DFT results

## Ag2As2BaCa (space group P-3m1, #164), +2% biaxial strain parallel to (11-20), zero out-of-plane strain
r²SCAN+SOC results
remark: doubtful: the gap is so narrow that the bands may be crossed or inverted
computed electronic band gap: 0.06 eV

## hexagonal zinc monoselenide, 4 GPa
DFT-PBEsol results
remark: without LO-TO splitting
highest phonon wavenumber at q = 0 (without LO–TO splitting): 235 cm-1
experimental value: ZnSe (zincblende, F-43m) at ambient pressure: highest zone-centre phonon = 207 cm⁻¹ (Raman scattering)

## Ca2I6Mn (space group P-31m, #162)
DFT (LDA) results
highest spin magnetic moment among all atomic sites: 4.295 μ_B
polycrystalline shear modulus in the Voigt-Reuss-Hill approximation: 10.06 GPa
Hill-averaged Young's modulus: 25.77 GPa
c11: 41.35 GPa
c12: 12.59 GPa
c13: 10.84 GPa

## AgBi2In2Pd (space group F222, #22)
DFT-HSE06 results
computed electronic band gap: 0.00 eV

## CaLaPt2As2 (space group P-3m1)
DFT-r2SCAN results
cell volume per atom: 22.0 Å³/atom

## sphalerite-type cadmium(II) telluride, biaxially strained by +2% in the (110) plane
DD-RSH-CAM results
computed min. direct gap: 1.507 eV
experimental value: unstrained CdTe (zinc blende, F-43m): band gap = 1.5 eV

## MoN4Nb2Ti (space group P3m1, #156)
DFT-PBEsol results
DOS within ~0.2 eV of EF: 0.437 states/eV per atom
polycrystalline shear modulus in the Voigt-Reuss-Hill approximation: 216.4 GPa
Hill-averaged Young's modulus: 532.6 GPa
c11: 560.4 GPa
c12: 199.8 GPa
c13: 171.7 GPa

## ordered Hf0.5Ti0.5Ag (space group P4mm, #99)
TPSS results
formation energy per atom: -0.08 eV atom⁻¹

## ZnY3N (space group Pm-3m)
DFT-r2SCAN results
bulk modulus K: 87 GPa

## InKSe4TaTl (space group I222, #23)
N12 results
remark: doubtful
hole effective mass mh* harmonically averaged over directions: 0.899 m0

## Rh (space group R-3m)
DFT (LDA) results
DOS within ~0.2 eV of EF: 1.446 states/eV per atom
average Fermi velocity: 4.200 10⁵ m/s
structural energy difference ΔE relative to the fcc phase: 30.26 meV atom⁻¹

## AlCdRh2 (space group Fm-3m, #225)
PET-OMAD-S (machine-learned potential) results
polycrystalline shear modulus in the Voigt-Reuss-Hill approximation: 67.88 GPa
Hill-averaged Young's modulus: 181.1 GPa
c11: 249.8 GPa
c12: 147.4 GPa
c44: 81.99 GPa
Poisson's ratio (Hill): 0.334

## Ag2Pt3Sr (space group P6/mmm, #191)
LDA (VWN) results
DOS within ~0.2 eV of EF: 0.368 states/eV per atom

## AlIn6P7 (space group R3m, #160)
DFT-r2SCAN results
cell volume per atom: 25.0 Å³/atom

## ordered PbGe0.25Sn0.75 (space group Cmm2, #35)
DFT (LDA) results
Debye temperature from elastic constants: 164.5 K

## AgCuS (space group P63/mmc), on the lattice of NaCuS
DFT (LDA) results
DOS within ~0.2 eV of EF: 0.071 states/eV per atom

## Hg2S3Se3Zn4 (space group P3m1, #156)
DFT-r2SCAN results
computed electronic band gap: 0.92 eV

## TiNb3C3 (space group R3m)
DFT-PBEsol results
remark: doubtful: the cell is unstable against strain in DFT
c11: 430.5 GPa
c12: 154.2 GPa
c13: 134.6 GPa
c33: 415.2 GPa
c44: -105.3 GPa

## CaCuAsN (space group P4/nmm)
DFT-PBEsol results
remark: without LO-TO splitting
highest phonon wavenumber at q = 0 (without LO–TO splitting): 779 cm-1

## TiGeO4 (space group Cmmm), -1.5% uniaxial strain along [001]
PET-MAD-S 1.6 (machine-learned potential) results
total energy per atom referenced to zero strain: 3.045 meV atom⁻¹
applied uniaxial stress (σ > 0 for tension): -6.591 GPa

## CGaOY (space group P6_3mc, #186)
MACE-MPA-0+D3(BJ) (machine-learned potential) results
cell volume per atom: 13.4 Å³/atom

## AsMgPd5 (space group P4/mmm, #123)
r²SCAN-L results
formation energy per atom: -0.48 eV atom⁻¹

## CGe7 (space group Amm2, #38)
DFT-HSE06 results
DOS within ~0.2 eV of EF: 0.055 states/eV per atom
polycrystalline shear modulus in the Voigt-Reuss-Hill approximation: 59.09 GPa
Hill-averaged Young's modulus: 143.2 GPa
Poisson's ratio (Hill): 0.212
estimated Vickers hardness (empirical correlation): 8.923 GPa
polycrystalline longitudinal sound velocity: 5.467 km s⁻¹

## AgCl5FSnTl (space group P1, #1)
DFT-PBEsol results
formation energy per atom: -1.10 eV atom⁻¹

## AsSnTe2Zr2 (space group P-4m2, #115)
r²SCAN+D3(BJ) results
cell volume per atom: 23.1 Å³/atom

## O2Ti3VZr2 (space group Imm2, #44), uniaxially strained by -1.2% along [010]
DFT-r2SCAN results
d_max from Zr to its first coordination shell: 2.320 Å
average Poisson strain: 0.260 %

## CN2Nb2Ti (space group Cm, #8)
DFT-PBEsol results
wavenumber of the lowest-lying optical phonon at the Brillouin zone centre (negative if imaginary): 199.9 cm-1
λ: 0.552
electron MFP at room temperature: 3.351 nm

## PbSe2Te2Zn3 (space group R3m, #160)
DFT-HSE06 results
electron band mass: 0.55 m0

## Sn2Cd4SeTe5 (space group P3m1)
DFT-r2SCAN results
bulk modulus K: 52 GPa

## ZnCd2SSe2 (space group P3m1)
DFT-HSE06 results
remark: doubtful
computed electronic band gap: 0.35 eV

## Cu3S2 (space group R32, #155)
DFT-r2SCAN results
unit-cell edge length a: 5.925 Å
cell length c: 7.455 Å
crystallographic density Dx: 5.600 g/cm^3
mean distance to the closest neighbouring atom: 2.313 Å
mean nearest-neighbour (NN) distance of sulfur for a coordination number of 6: 2.363 Å

## 15R-carborundum, uniaxially strained by -0.8% along [11-20]
DFT-HSE06 results
computed min. direct gap: 4.243 eV
total energy per atom referenced to zero strain: 1.038 meV atom⁻¹
applied uniaxial stress (σ > 0 for tension): -4.063 GPa
experimental value: unstrained SiC (3C, F-43m): smallest direct gap = 6.0 eV (298 K)